First-principles data

AuEuSb (P63/mmc, #194)
functional: revPBE
unit-cell edge length a: 4.773 Å
c lattice constant: 8.541 Å
measured: a = 4.671 Å (X-ray diffraction)